Within PBE0@PBE, the (100) surface of beta-Ga2O3 in C2/m (12.1 Å film) is found to have a calculated Eg^dir of 4.436 eV. In the lab, bulk Ga2O3 (β, C2/m) shows a smallest direct gap of 4.9 eV (ARPES).
Within HSE06, icosahedral boron arsenide (B6As) is found to have a calculated Eg^dir of 3.608 eV. Measurements on B6As (R-3m) find a smallest direct gap of 3.46 eV (film, room-temperature spectroscopic ellipsometry).
A (110)-oriented surface of chalcopyrite CuTlSe2 (film thickness 4.1 Å) was studied in PBEsol, where its calculated Eg^dir equals 0.239 eV.
A freestanding sheet of beta-GaSe in P63/mmc, #194 (N = 2 layers) was studied in LDA, where its calculated Eg^dir equals 1.436 eV. Experiment gives bulk GaSe (P63/mmc) a smallest direct gap of 1.97 eV (powder, diffuse reflectance).
Within PBE0@PBE, a freestanding sheet of ordered In0.5Ga0.5S in R3m, #160 (N = 2 layers) is found to have a calculated Eg^dir of 2.984 eV.
A freestanding sheet of 2H-SnS2 (N = 4 layers) was studied in HSE06@PBE, where its calculated Eg^dir equals 2.491 eV. Measurements on bulk SnS2 (P-3m1) find a smallest direct gap of 2.88 eV (optical measurement).
CaZnBiF in P4/nmm, #129 was studied in PBEsol, where its calculated Eg^dir equals 0.240 eV.
A (110)-oriented surface of SiO2 in C2221, #20 (film thickness 12.9 Å) was studied in HSEsol, where its calculated Eg^dir equals 3.991 eV. Experiment gives bulk SiO2 (P42/mnm) an optical gap of 8.75 eV (single crystal, 290 K, optical absorption threshold).
A (100)-oriented surface of BAl2As2Sb in Imm2, #44 (film thickness 7.8 Å) was studied in PBE+D3(BJ), where its calculated Eg^dir equals 0.703 eV.
Within HSE06@PBE, Cs2SnBr2I4 in Imm2, #44 is found to have a calculated Eg^dir of 1.248 eV. As measured, Cs2SnBr2I4 (alloy, Fm-3m) has a band gap of 1.4 eV (film, from diffuse reflectance spectra).
A (11-20)-oriented surface of Ga2AlPAs2 in P3m1, #156 (film thickness 7.9 Å) was studied in HSE06@PBE, where its calculated Eg^dir equals 2.137 eV.
Within HSE06@PBE, a freestanding sheet of Ge2Sb4Se3Te5 in Cm, #8 (layer number N = 1) is found to have a calculated Eg^dir of 0.793 eV.
MgZnO2 in P3m1 was studied in PBE+D3, where its calculated Eg^dir equals 1.799 eV. In the lab, MgZnO2 (alloy, P63mc) shows a band gap of 4.5 eV (film).
Within r2SCAN, In2Ga3Sb5 in Imm2 (remark: doubtful: the gap is so narrow that the bands may be crossed or inverted) is found to have a calculated Eg^dir of 0.090 eV. As measured, Ga0.6In0.4Sb (alloy, F-43m) has a band gap of 0.4 eV (polycrystal, 300 K, electrical and optical).
A (100)-oriented surface of ordered GaP0.5As0.5 in C2/m, #12 (film thickness 6.6 Å) was studied in HSE06@PBE, where its calculated Eg^dir equals 2.274 eV. In experiments on GaP0.5As0.5 (alloy, F-43m), the smallest direct gap is 2.04 eV (polycrystal, 1e+17 carriers per cm³, 300 K, electroreflectance).
Within rev-vdW-DF2, a (010)-oriented surface of ordered Hf0.5Ti0.5O2 in P21212, #18 (film thickness 7.6 Å) is found to have a calculated Eg^dir of 2.566 eV.
ilmenite-type MgGeO3 in R-3, #148 was studied in HSE06@PBE, where its calculated Eg^dir equals 6.134 eV. As measured, MgGeO3 (Pbca) has an optical gap of 5.68 eV (polycrystal, 295 K, diffuse reflectance).
NaSbTe2 in R-3m, #166 was studied in PBE0@PBE, where its calculated Eg^dir equals 2.044 eV. As measured, NaSbTe2 (alloy, Fm-3m) has a band gap of 0.47 eV.
Within SCAN, InGaAlAs3 in P3m1, #156 is found to have a calculated Eg^dir of 0.154 eV.
Within PBE+D3, ordered In0.5Al0.5N in P3m1, #156 is found to have a calculated Eg^dir of 0.887 eV. Experiment gives In0.5Al0.5N (alloy, wurtzite, P63mc) an optical gap of 2.56 eV (film, sputtered on sapphire, degenerate n-type 10^20-10^21 cm-3, Burstein-Moss shifted).
A freestanding sheet of MoSSe in Cm, #8 (N = 2 layers) was studied in rev-vdW-DF2, where its calculated Eg^dir equals 1.432 eV.
A (001)-oriented surface of Ge in Cmcm, #63 (13.2-Å-thick slab passivated with hydrogen) was studied in HSE06@PBE (remark: doubtful: the k-points may have missed a band edge, or a crossing of bands), where its calculated Eg^dir equals 0.911 eV.
A freestanding sheet of InGa5Te6 in Cm, #8 (layer number N = 1) was studied in r2SCAN+D3(BJ), where its calculated Eg^dir equals 1.729 eV.
orthorhombic Ta3N5 was studied in HSE06@PBE, where its calculated Eg^dir equals 2.636 eV.